DFT results

tetragonal ReFeAl₂ [P4/nmm] was studied in r2SCAN, where its maximum on-site magnetic moment equals 1.05 μ_B, its saturation magnetisation μ_0M_s equals 0.00 T, its abs(P(EF)) equals 0.0 % and its FM stabilisation energy against the most favourable competing order equals -21 meV per magnetic atom.
trigonal Cu₃Si₂O₇ [P3̄m1] was studied in r2SCAN+D4, where its maximum on-site magnetic moment equals 0.65 μ_B, its saturation magnetisation μ_0M_s equals 0.00 T and its FM stabilisation energy against the most favourable competing order equals -2 meV per magnetic atom.
rhombohedral LiTlPdF₆ [R3̄] was studied in r2SCAN, where its maximum on-site magnetic moment equals 1.44 μ_B, its saturation magnetisation μ_0M_s equals 0.00 T and its FM stabilisation energy against the most favourable competing order equals -9 meV per magnetic atom.
Within r2SCAN+U, K2FeIO6 [R-3m] is found to have a maximum on-site magnetic moment of 3.91 μ_B, a saturation magnetisation μ_0M_s of 0.00 T and a FM stabilisation energy against the most favourable competing order of -45 meV per magnetic atom.
Within PBE, monoclinic LaGdFeSi₂ [C2/m] is found to have a maximum on-site magnetic moment of 6.97 μ_B, a saturation magnetisation μ_0M_s of 0.00 T, an abs(P(EF)) of 0.0 % and a FM stabilisation energy against the most favourable competing order of -4.8 meV per magnetic atom.
CuFeCl4 [I-4] was studied in r2SCAN+U (remark: the magnetic order is undecided), where its maximum on-site magnetic moment equals 3.83 μ_B, its saturation magnetisation μ_0M_s equals 0.38 T and its FM stabilisation energy against the most favourable competing order equals 0.0 meV per magnetic atom.
Within r2SCAN, MnSe [Pm-3n] is found to have a maximum on-site magnetic moment of 4.24 μ_B, a saturation magnetisation μ_0M_s of 0.00 T and a FM stabilisation energy against the most favourable competing order of -138 meV per magnetic atom.
Within r2SCAN+U, rhombohedral FeRhO₃ [R3c] is found to have a maximum on-site magnetic moment of 3.88 μ_B, a saturation magnetisation μ_0M_s of 0.00 T and a FM stabilisation energy against the most favourable competing order of -123.4 meV per magnetic atom.
Within r2SCAN+U, monoclinic Na₃Ni₂O₅ [P2₁/m] (remark: the magnetic order is undecided) is found to have a maximum on-site magnetic moment of 1.01 μ_B, a saturation magnetisation μ_0M_s of 0.11 T, an abs(P(EF)) of 100 % and a FM stabilisation energy against the most favourable competing order of -4 meV per magnetic atom.
Within PBE, hexagonal GdB₂ [P6/mmm] is found to have a maximum on-site magnetic moment of 6.93 μ_B, a saturation magnetisation μ_0M_s of 0.00 T, an abs(P(EF)) of 0.0 % and a FM stabilisation energy against the most favourable competing order of -2 meV per magnetic atom.
tetragonal MnOF [P4₁2₁2] was studied in r2SCAN+rVV10, where its maximum on-site magnetic moment equals 3.26 μ_B, its saturation magnetisation μ_0M_s equals 0.00 T and its FM stabilisation energy against the most favourable competing order equals -4 meV per magnetic atom.
Within r2SCAN+U, tetragonal Bi₂NiCoO₆ [I4mm] is found to have a maximum on-site magnetic moment of 2.72 μ_B, a saturation magnetisation μ_0M_s of 0.00 T, an abs(P(EF)) of 0.0 % and a FM stabilisation energy against the most favourable competing order of -36 meV per magnetic atom.
Within r2SCAN, rhombohedral MnVO₃ [R3̄] is found to have a maximum on-site magnetic moment of 3.92 μ_B and a saturation magnetisation μ_0M_s of 0.00 T.
SrFe2O4·H2O [Cm] was studied in r2SCAN+rVV10, where its maximum on-site magnetic moment equals 3.57 μ_B, its saturation magnetisation μ_0M_s equals 0.00 T and its FM stabilisation energy against the most favourable competing order equals -371.6 meV per magnetic atom.
Cs2Mn2VS4 [Ibam] was studied in r2SCAN+rVV10, where its maximum on-site magnetic moment equals 3.83 μ_B and its saturation magnetisation μ_0M_s equals 0.00 T.
Within r2SCAN+rVV10, GdNiGa4 [Cmcm] is found to have a maximum on-site magnetic moment of 7.06 μ_B, a saturation magnetisation μ_0M_s of 0.00 T, an abs(P(EF)) of 0.0 % and a FM stabilisation energy against the most favourable competing order of -8 meV per magnetic atom.
Within r2SCAN, cubic Mn₂CrO₄ [Fd3̄m] is found to have a maximum on-site magnetic moment of 4.04 μ_B and a saturation magnetisation μ_0M_s of 0.00 T. Experimentally, Mn2CrO4 (spinel) has a saturation moment per atom of 0.154 μB.
tetragonal Fe₂Co₄B₃ [I4/mcm] was studied in r2SCAN, where its maximum on-site magnetic moment equals 2.52 μ_B, its saturation magnetisation μ_0M_s equals 1.50 T, its abs(P(EF)) equals 64 % and its FM stabilisation energy against the most favourable competing order equals 43 meV per magnetic atom.
Mn2ScOsO6 [R3] was studied in r2SCAN+U, where its maximum on-site magnetic moment equals 4.11 μ_B, its saturation magnetisation μ_0M_s equals 0.00 T and its FM stabilisation energy against the most favourable competing order equals -124 meV per magnetic atom.
Within r2SCAN, cubic Fe₃Zn [Pm3̄m] is found to have a maximum on-site magnetic moment of 2.74 μ_B, a saturation magnetisation μ_0M_s of 1.88 T, an abs(P(EF)) of 75 % and a FM stabilisation energy against the most favourable competing order of 135 meV per magnetic atom.
Within r2SCAN+U+rVV10, orthorhombic KVBr₃ [Imma] is found to have a maximum on-site magnetic moment of 2.59 μ_B, a saturation magnetisation μ_0M_s of 0.00 T and a FM stabilisation energy against the most favourable competing order of -13 meV per magnetic atom.
tetragonal SrLaCuCoO₅ [P4mm] was studied in r2SCAN, where its maximum on-site magnetic moment equals 2.55 μ_B, its saturation magnetisation μ_0M_s equals 0.00 T and its FM stabilisation energy against the most favourable competing order equals -168 meV per magnetic atom.
monoclinic LiCrP₂S₆ [P2/c] was studied in PBE, where its maximum on-site magnetic moment equals 2.55 μ_B, its saturation magnetisation μ_0M_s equals 0.00 T and its FM stabilisation energy against the most favourable competing order equals -57 meV per magnetic atom.
cubic Ba₂NiMnO₆ [Fm3̄m] was studied in r2SCAN+U, where its maximum on-site magnetic moment equals 2.60 μ_B, its saturation magnetisation μ_0M_s equals 0.64 T, its abs(P(EF)) equals 99 % and its FM stabilisation energy against the most favourable competing order equals 56 meV per magnetic atom.
Within r2SCAN+U, FeF3 [R32] is found to have a maximum on-site magnetic moment of 4.07 μ_B, a saturation magnetisation μ_0M_s of 0.20 T and a FM stabilisation energy against the most favourable competing order of -130.9 meV per magnetic atom. When FeF3 (R-3c) is measured, the saturation magnetisation is 0.004 T (300 K). When FeF3 (pyrochlore, Fd-3m) is measured, the ordered moment is 3.32 μB (for Fe, neutron diffraction).
orthorhombic LiMoF₄ [Pbcn] was studied in r2SCAN+U (remark: the magnetic order is undecided), where its maximum on-site magnetic moment equals 1.71 μ_B, its saturation magnetisation μ_0M_s equals 0.00 T and its FM stabilisation energy against the most favourable competing order equals 0.0 meV per magnetic atom.
La2Cu2O5 [Pbam] was studied in r2SCAN, where its maximum on-site magnetic moment equals 0.51 μ_B.
rhombohedral MgScTi₂O₆ [R3] was studied in r2SCAN+rVV10 (remark: the magnetic order is undecided), where its maximum on-site magnetic moment equals 0.36 μ_B, its saturation magnetisation μ_0M_s equals 0.11 T, its abs(P(EF)) equals 100 % and its FM stabilisation energy against the most favourable competing order equals 4.6 meV per magnetic atom.
Within r2SCAN, MnCo2P2 [I4/mmm] is found to have a maximum on-site magnetic moment of 4.17 μ_B, a saturation magnetisation μ_0M_s of 0.98 T, an abs(P(EF)) of 8 % and a FM stabilisation energy against the most favourable competing order of 10.4 meV per magnetic atom.
Within r2SCAN, perovskite-type YRh₃B [Pm3̄m] is found to have a maximum on-site magnetic moment of 0.19 μ_B, a saturation magnetisation μ_0M_s of 0.09 T, an abs(P(EF)) of 3 % and a FM stabilisation energy against the most favourable competing order of 2 meV per magnetic atom.
tetragonal Cs₂NiF₅ [P4/mmm] was studied in r2SCAN+U, where its maximum on-site magnetic moment equals 0.91 μ_B, its saturation magnetisation μ_0M_s equals 0.00 T and its FM stabilisation energy against the most favourable competing order equals -65 meV per magnetic atom.
tetragonal BiFeO₃ [P4₁] was studied in r2SCAN+U, where its maximum on-site magnetic moment equals 3.76 μ_B, its saturation magnetisation μ_0M_s equals 0.00 T and its FM stabilisation energy against the most favourable competing order equals -151 meV per magnetic atom. As measured, BiFeO3 (rhombohedral R3c) has a saturation magnetisation of 0.0149 T (film, 298 K, weak ferromagnetism, maximum field 30 kOe, substrate contribution subtracted, magnetic hysteresis loop). As measured, BiFeO3 (R3c) has an ordered moment of 3.9 μB (for Fe, give or take 0.2, including the spin that spreads onto neighbouring oxygen, at 5 K, by inelastic neutron scattering, on a single crystal).